Computed values

* monoclinic PtCo (space group C2/m): MACE-MPA-0 (machine-learned potential) (remark: without LO-TO splitting) ω_max(Γ) 221 cm-1
* HfPtSSe3 (space group P3m1), +1.5% shear strain between [11-20] and [0001]: PBE+D3(BJ) average nearest-neighbor distance ⟨dNN⟩ 2.549 Å, minimum first-shell distance around Se 2.507 Å, longest Se bond length in the first coordination shell 2.682 Å
* orthorhombic InAl₂P₃ (space group Imm2): HSE06@PBE calculated lowest direct bandgap 2.366 eV
* rhombohedral ordered Sn₁.₅Ge₁.₅As₄ (space group R3̄m): GGA-PBE ρ_calc 5.465 g/cm^3, average nearest-neighbor distance ⟨dNN⟩ 2.603 Å, lattice parameter a 8.078 Å, c lattice constant 18.93 Å, average first-shell bond length around the As site 2.689 Å
* SnGe2SiO8 (space group C2), -3% biaxial strain in the (100) plane: HSE06@PBE calculated Eg 4.7 eV
* Pb2HfTiO6 (space group R3m): r²SCAN ρ_calc 9.217 g/cm^3, average nearest-neighbor distance ⟨dNN⟩ 2.064 Å, lattice parameter a 5.705 Å, c lattice constant 14.13 Å
* tetragonal perovskite strontium zirconate: GGA-PBE lattice parameter a 5.815 Å, c lattice constant 8.403 Å, ρ_calc 5.303 g/cm^3, average nearest-neighbor distance ⟨dNN⟩ 2.210 Å, minimum first-shell distance around Sr 2.633 Å, longest Sr bond length in the first coordination shell 2.908 Å; vs expt.: a = 5.85, c = 8.295 Å (tetragonal, high-temperature form, above 900 C), density = 5.3 g/cm³ (tetragonal perovskite, 1173 K, theoretical density)
* monoclinic Sc₂AlInN₄ (space group Cm): r²SCAN+D3(BJ)-ATM volume per atom 11 Å³/atom
* monoclinic MoIrGe₂ (space group P2₁): DFT-LDA average DOS within approximately ±0.2 eV of the Fermi level 0.652 states/eV per atom
* hcp rhenium, at 2.5 gigapascals: optB88-vdW average DOS within approximately ±0.2 eV of the Fermi level 0.875 states/eV per atom, average Fermi velocity 5.555 10⁵ m/s
* beta-tridymite SiO2 (space group P63/mmc): GGA-PBE volume per atom 17 Å³/atom; vs expt.: volume = 15.23 Å³/atom (diffraction)
* orthorhombic In₂AlP₂Sb (space group Imm2), (100) in-plane biaxial strain of +1.5%, no out-of-plane cell relaxation: GGA-PBEsol average nearest-neighbor distance ⟨dNN⟩ 2.549 Å, minimum first-shell distance around In 2.573 Å, longest In bond length in the first coordination shell 2.779 Å
* trigonal ordered CaCl₁.₅Br₀.₅ (space group P3m1): PBE+D3(BJ) εs 5
* trigonal Mg₃SSeTe (space group P3m1): MS2 calculated lowest direct bandgap 2.144 eV
* trigonal zinc sulfide (space group P3m1): PET-MAD-S 1.6+D3(BJ) (machine-learned potential) structural energy difference relative to the P63/mmc form 70.60 meV/atom
* monoclinic nickel tungstate (space group P2/c), under uniaxial strain of -1.2% in the [001] direction: GGA-PBEsol (remark: doubtful) harmonic mean of the directional hole effective masses 1.661 m0
* orthorhombic La₃ReO₈ (space group Cmcm), under uniaxial strain of +0.5% in the [100] direction: GGA-PBEsol E_strained − E_unstrained 0.120 meV/atom, uniaxial stress σ (positive in tension) 0.660 GPa
* trigonal Mg₃Zn₃S₅Se (space group P3m1), at the lattice parameters of Cd₃Zn₃S₅Se: HSE06@PBE calculated Eg 2.7 eV
* tetragonal PbCdF₄ (space group P4/mmm), under uniaxial strain of +1.5% in the [110] direction: GGA-PBE lattice parameter a 4.049 Å, c lattice constant 5.796 Å, ρ_calc 6.914 g/cm^3, average nearest-neighbor distance ⟨dNN⟩ 2.450 Å, minimum first-shell distance around Cd 2.429 Å, longest Cd bond length in the first coordination shell 2.429 Å
* rhombohedral Ca₄PdO₆ (space group R3̄c), ε_biax = -2.4% in the (0001) plane: r²SCAN volume per atom 12 Å³/atom
* Ga3PAs2 (space group P3m1): MACE-MPA-0 (machine-learned potential) elastic stiffness coefficient c44 34.16 GPa, VRH Poisson's ratio 0.273, Vickers hardness (empirical model) 5.775 GPa, polycrystalline longitudinal sound velocity 5.073 km/s, transverse wave speed cT in a polycrystalline solid 2.835 km/s, θD^el 331.9 K
* LaSi2NbO8 (space group I-4m2): DFT-LDA (remark: doubtful: it includes the strain energy of another functional's geometry) enthalpy of formation -3.1 eV atom⁻¹
* tetragonal Cu₂InAlTe₄ (space group I4̄), [110] axis strained by +2.4%, remaining dimensions unchanged: DFT-LDA (remark: doubtful: the gap is so narrow that the bands may be inverted) harmonic mean of the directional hole effective masses 0.106 m0
* tetragonal Ba₂BiTaO₆ (space group P4/mmm): DFT-LDA lattice parameter a 4.242 Å, c lattice constant 8.526 Å, ρ_calc 8.232 g/cm^3, average nearest-neighbor distance ⟨dNN⟩ 2.235 Å